crystal; space group; system; theory; remark; theoretical band gap [eV]; experiment
MoNb2O8; Cmm2; -; HSE06 hybrid DFT; -; 2.6; -
Ag2Al5Cu2Ni; Cm; -; HSEsol; -; 0.0; -
Ir2Mo3Nb4; P-3m1; -; DFT-LDA; -; 0.0; -
β-iron disilicide; -; biaxially strained by +1.5% in the (100) plane; HSE06 hybrid DFT; -; 1.6; unstrained FeSi2 (β, Cmce): band gap 0.89 eV (direct, optical absorption)
AgAuCoPtSn4; Cm; -; r2SCAN meta-GGA; -; 0.0; -
HfO6V3; R-3; biaxially strained by -0.8% in the (0001) plane; HSE06 hybrid DFT; -; 2.4; -
GeZr6C6Sn; R3m; -; r2SCAN meta-GGA; -; 0.0; -
1T-hafnium diselenide; P-3m1; uniaxial strain ∥ [1-100]: +1.5%; HSE06+D3; -; 1.2; unstrained HfSe2 (CdI2 type, P-3m1): band gap 1.13 eV (indirect, optical absorption)
NbS2Se2V; P-3m1; -; HSE06 hybrid DFT; -; 0.0; -
As3P2SbSc3Ti3; Cm; lattice fixed to that of Y3Sc3P2As3Sb; HSE06 hybrid DFT; -; 0.0; -
As2Mg6Mn; P-62m; uniaxial strain ∥ [0001]: -1.5%; TM; -; 0.0; -
HgMn6Te7; I-4m2; -; DFT (PBEsol); -; 0.0; -
shandite-type In2Ni3Se2; -; -; vdW-DF-cx; -; 0.0; -
MgCd2Sn2O5; Cm; -; AM05; -; 0.8; -
La2Ni3Sb4Zn; P-4m2; uniaxial strain ∥ [110]: -0.5%; HSE06 hybrid DFT; -; 0.0; -
Ag3P11; Cm; at 3 GPa; HSE06 hybrid DFT; -; 1.4; -
Al2AsIn3N2P2; Pm; uniaxial strain ∥ [001]: +2%; HSE06 hybrid DFT; -; 0.0; -
Fe2Ge2Y; I4/mmm; +2.25% (001) biaxial strain, out-of-plane dimension fixed; r2SCAN meta-GGA; doubtful: it relaxed to a cell whose proportions differ from the given one's by over 8%; 0.0; unstrained Fe2Ge2Y (I4/mmm): band gap 0 eV (a metal, no gap)
BiSeI; P21/m; -; DFT-LDA; -; 1.1; BiSeI (Pnma): optical gap 1.28 eV (optical absorption)
AuCuV10; C2/m; strained +1.5% in shear between [010] and [100]; HSE06 hybrid DFT; -; 0.0; -
wolframite-type gallium tantalate; P2/c; -; HSE06 hybrid DFT; -; 5.1; band gap 4.61 eV (powder, diffuse reflectance)
IrNi4; Immm; -; vdW-DF-C09; -; 0.0; -
BiGeScTe4; -; two-dimensional crystal; GW (G0W0 from PBEsol); -; 1.4; -
CH3N3O2Se; P-1; at 6 GPa; TASK; -; 4.3; -
Hf5Pd; Cmmm; +1% uniaxial strain along [100], other dimensions held; vdW-DF2; -; 0.0; -
Ge2Se8SiSn; P-4; biaxially strained by +0.5% in the (100) plane; HSE12; -; 3.0; -
Ag3NbSe2Te2; Fmm2; lattice fixed to that of K3NbSe2Te2; PBEsol+D3(BJ); -; 0.9; -
AlAu3Ga4Sr2; P-4m2; -; WC; -; 0.0; -
Al8As7Sb; R3; -; r2SCAN meta-GGA; -; 0.5; -
Cu2SnTe3; Imm2; at 2 GPa; WC; -; 0.0; -
Ge11Sn; C222; -; DFT (PBEsol); -; 0.0; -
ruthenium(VIII) oxide; C2/c; at 2 GPa; DSH; -; 5.1; -